Q: What does DFT-PBEsol give for a free-standing 2D crystal of tin monosulfide?
A: The hole mass (harmonic mean over directions) is 0.158 m_e.

Q: What does DFT-PBE give for Fe3In9Sc2 in Ama2?
A: The formation energy is 0.0 eV per atom.

Task: estimate the PET-MAD-S 1.6 (machine-learned potential) result for Al6MoTi in Cmmm.
Answer: lowest optical phonon at the zone centre (negative if imaginary) 148.6 cm⁻¹

Q: What does r2SCAN+rVV10 give for Sb2Te3 in R-3m (+3% biaxial strain in the (0001) plane)?
A: The energy relative to the unstrained cell is 12.69 meV/atom and the mean in-plane stress, positive in tension is 1.993 GPa.

Task: estimate the DFT-PBE result for a free-standing 2D crystal of tin diselenide.
Answer: electron affinity 5.3 eV

Task: estimate the PET-OMat-S (machine-learned potential) result for Ir3Ru4 in R-3m.
Answer: elastic constant C44 179.8 GPa, Poisson's ratio (Hill average) 0.233, longitudinal speed of sound in a polycrystal 5.949 km/s, transverse speed of sound in a polycrystal 3.508 km/s and elastic Debye temperature 479.1 K

Task: estimate the DFT-PBE result for ErMn6Si3P in P-6m2.
Answer: volume 13 Å³ per atom

Q: What does PBE0@PBE give for cubic antiperovskite Ca3NP?
A: The calculated smallest direct gap is 2.532 eV.

Q: What does GW (G₀W₀@PBE) give for gallium arsenide?
A: The calculated smallest direct gap is 1.322 eV.
Experimentally, GaAs (F-43m) has a band gap of 1.43 eV (bulk).

Q: What does DFT-PBE give for L21 AgAuZn2?
A: The density of states within about 0.2 eV of the Fermi level is 0.245 states/eV per atom and the mean Fermi velocity is 14.12 10⁵ m/s.

Task: estimate the rVV10 result for AgAuCl6Tc in R3.
Answer: density of states within about 0.2 eV of the Fermi level 1.038 states/eV per atom

Q: What does DFT-PBEsol give for a free-standing 2D crystal of GeS2Sc2Te2 (remark: doubtful)?
A: The work function is 5.4 eV.

Task: estimate the GFN1-xTB (tight binding) result for palladium.
Answer: bulk modulus 150 GPa
As measured, it has a bulk modulus of 182 GPa (293 K).

Q: What does DFT-PBE give for Li2Zn in P6/mmm?
A: The formation energy is -0.1 eV per atom.

Task: estimate the WC result for iron palladium in Pm-3m (remark: not the ground state).
Answer: density of states within about 0.2 eV of the Fermi level 1.472 states/eV per atom, mean Fermi velocity 2.782 10⁵ m/s, spin polarisation near the Fermi level -82.50 % and largest spin moment on one atom 3.092 μB
As measured, FePd (P4/mmm) has an ordered moment of 3.01 μB (powder, for Fe, neutron diffraction at room temperature).

Task: estimate the DFT-PBEsol result for a free-standing 2D crystal of sodium tetrachlorobismuthate.
Answer: electron affinity 4.7 eV

Task: estimate the GFN1-xTB (tight binding) result for C4Si3Ti in P3m1.
Answer: volume 11 Å³ per atom

Task: estimate the DFT-PBEsol result for cobalt monoboride in Pnma.
Answer: volume 8 Å³ per atom
Measurements on it find a volume of 7.86 Å³/atom (diffraction).

Q: What does DFT-PBE give for MgAl2S4 in Fd-3m?
A: The volume is 19 Å³ per atom.
Experimentally, MgAl2S4 (Pnma) has a volume of 19.10 Å³/atom (diffraction).

Q: What does LAK give for fct CoPt?
A: The density of states within about 0.2 eV of the Fermi level is 0.727 states/eV per atom, the mean Fermi velocity is 4.632 10⁵ m/s, the spin polarisation near the Fermi level is -64.02 % and the largest spin moment on one atom is 2.253 μB.
Experimentally, CoPt (P4/mmm) has an ordered moment of 1.7 μB (for Co, on a powder).

Q: What does DFT-r2SCAN give for CuMg4O5 in I4/m?
A: The magnetic moment is 0.1 μB per atom.

Q: What does PBEsol+D3(BJ) give for sodium hydrogen sulfide in R3m?
A: The formation energy is -0.8 eV per atom.
Experimentally, NaSH (trigonal, R-3m) has a formation enthalpy of -236 kJ/mol (298 K).

Task: estimate the DFT-PBE result for beryllium fluoride in Fm-3m (remark: without LO-TO splitting).
Answer: highest zone-center phonon 462 cm⁻¹

Q: What does DFT-PBEsol give for ordered Hf0.5Zr0.5O2 in P-4m2 (+1.6% biaxial strain in (001), no Poisson relaxation)?
A: The lowest optical phonon at the zone centre (negative if imaginary) is 39.30 cm⁻¹ and the mean electronic relative permittivity is 5.372.